Simulation summary

compound & symmetry & case & functional & remark & result & measured \\
\hline
V2Mo3 & R-3m & - & hybrid DFT (HSE06) & - & lowest optical phonon at the zone centre (negative if imaginary) 212.2 cm⁻¹ & - \\
Mg$_2$Sc$_2$MoWO$_8$ & C2/m & P = 5 GPa & DFT (r2SCAN) & not the ground state & lowest optical phonon at the zone centre (negative if imaginary) -284.0 cm⁻¹ & - \\
LaHf$_2$Ni & P4/mmm & - & r2SCAN+rVV10 & doubtful & mean Fermi velocity 2.917 10⁵ m/s & - \\
CaAl & P6$_3$/mmc & - & hybrid DFT (HSE06) & - & theoretical band gap 0.00 eV & - \\
LiAgGa2Te4 & I-4 & +1.2% uniaxial strain along [110] & DFT (r2SCAN) & - & volume 30.5 Å³/atom & - \\
AcLaTl$_2$Se$_2$S$_2$ & P2/m & - & optB86b-vdW & - & hole mass (harmonic mean over directions) 0.374 m_e & - \\
TiSiO$_4$ & Cmmm & - & DFT (PBEsol) & doubtful & static dielectric constant 103.0 & Ti0.5Si0.5O2 (alloy): static permittivity 23 (sol-gel film calcined at 600 C, 0.5 kHz to 13 MHz, approximate) \\
Zr2P2O & C2/m & -2% biaxial strain in the (100) plane & PET-MAD-S 1.6 (machine-learned potential) & - & lowest optical phonon at the zone centre (negative if imaginary) 101.2 cm⁻¹ & - \\
Pt$_3$Cd & P4/mmm & - & BEEF-vdW & - & formation energy -0.13 eV/atom & - \\
Zn$_2$Y$_2$Cu$_2$As$_3$P & Cm & - & PET-MAD-S 1.6 (machine-learned potential) & - & lowest optical phonon at the zone centre (negative if imaginary) 67.06 cm⁻¹ & - \\
Al$_2$B$_3$P$_4$N & R3m & - & hybrid DFT (HSE06) & - & theoretical band gap 0.00 eV & - \\
Ca$_4$BiSeSI & I$\bar{4}$m2 & - & DFT (PBEsol) & - & mean electron effective mass 0.29 m_e & - \\
Ruddlesden-Popper Ba$_2$SnO$_4$ & I4/mmm & uniaxially strained by +2% along [110] & DFT (r2SCAN) & - & lattice constant a 4.193 Å; lattice constant c 13.24 Å; density 6.529 g/cm³; mean distance to the nearest neighbour 2.233 Å; shortest distance from Sn to its first shell of neighbours 2.058 Å; longest distance from Sn to its first shell of neighbours 2.096 Å & Ba2SnO4 (I4/mmm): density 6.4 g/cm³ (nanostructure, experimental, nanocrystalline powder, hydrostatic in toluene); unstrained Ba2SnO4 (I4/mmm): a = 4.13, c = 13.27 Å \\
ScRhGaAl$_4$ & P4/mmm & - & PET-MAD-S 1.6 (machine-learned potential) & - & formation energy -0.69 eV/atom & - \\
BeGeP$_2$ & I$\bar{4}$2d & - & DFT (r2SCAN) & without LO-TO splitting & highest zone-center phonon frequency 601 cm-1 & - \\
WMoPt$_2$ & P4/mmm & - & SOGGA & without LO-TO splitting & highest zone-center phonon frequency 228 cm-1 & - \\
Cu$_2$SiO$_4$ & I$\bar{4}$2d & biaxially strained by +1.6% in the (001) plane & DFT (PBEsol) & - & theoretical band gap 0.00 eV & - \\
CdHf3N4 & Pm-3m & - & HSE12s & - & density of states within about 0.2 eV of the Fermi level 0.134 states/eV per atom; shear modulus (Hill average) 155.3 GPa; Young's modulus (Hill average) 389.1 GPa; elastic constant C11 480.8 GPa; elastic constant C12 152.5 GPa; elastic constant C44 149.7 GPa & - \\
AgInAu$_2$ & Pmm2 & - & hybrid DFT (HSE06) & - & theoretical band gap 0.00 eV & - \\
Fe$_3$Sn$_2$Pb & P$\bar{6}$m2 & - & AM05 & doubtful: it includes the strain energy of another functional's geometry & formation energy 0.15 eV/atom & - \\
RbKBaSrBr$_6$ & R3 & - & DD-r2SCANH & - & theoretical smallest direct gap 7.606 eV & - \\
GaAl$_2$B$_2$N$_5$ & Imm2 & P = 8 GPa & DFT (r2SCAN) & - & lowest optical phonon at the zone centre (negative if imaginary) 187.1 cm⁻¹; mean lattice thermal conductivity at 300 K 65.91 W/(m K); mean lattice thermal conductivity at 300 K with a single isotope of each element 69.17 W/(m K) & - \\
InAl2P3 & P3m1 & +0.5% biaxial strain in the (0001) plane & DFT (r2SCAN) & - & energy relative to the unstrained cell 0.604 meV/atom; mean in-plane stress, positive in tension 0.888 GPa & - \\
NbMo2Cu & P4/mmm & - & MACE-MPA-0 (machine-learned potential) & without LO-TO splitting & highest zone-center phonon frequency 210 cm-1 & - \\
YTaB$_4$ & P6/mmm & - & PET-OMat-S (machine-learned potential) & - & lowest optical phonon at the zone centre (negative if imaginary) 165.6 cm⁻¹ & - \\
ScMo5 & C2/m & -0.75% biaxial strain in the (001) plane & SevenNet-0 (machine-learned potential) & - & lowest optical phonon at the zone centre (negative if imaginary) 62.84 cm⁻¹ & - \\
HfTa$_2$V$_3$C$_6$ & P4/mmm & - & r2SCAN+D3(BJ)-ATM & - & volume 10.3 Å³/atom & - \\
In$_4$AsN$_2$P & Cm & - & hybrid DFT (HSE06) & - & volume 20.6 Å³/atom & - \\
monoclinic Sc$_2$O$_3$ & - & uniaxially strained by +0.75% along [001] & rigid-ion Morse (force field) & - & energy relative to the unstrained cell 0.654 meV/atom; uniaxial stress, positive in tension 2.413 GPa & - \\
Zn4STe3 & R3m & - & optPBE-vdW & - & formation energy -0.53 eV/atom & - \\
Pb2SeTe & P3m1 & at 0.5 GPa & HISS & - & theoretical band gap 1.34 eV & PbSe0.5Te0.5 (alloy, Fm-3m) at ambient pressure: band gap 0.3 eV (300 K, optical gap) \\
Ag$_3$PO$_4$ & P$\bar{3}$m1 & uniaxially strained by +0.5% along [11$\bar{2}$0] & DFT (r2SCAN) & without LO-TO splitting & highest zone-center phonon frequency 1000 cm-1 & - \\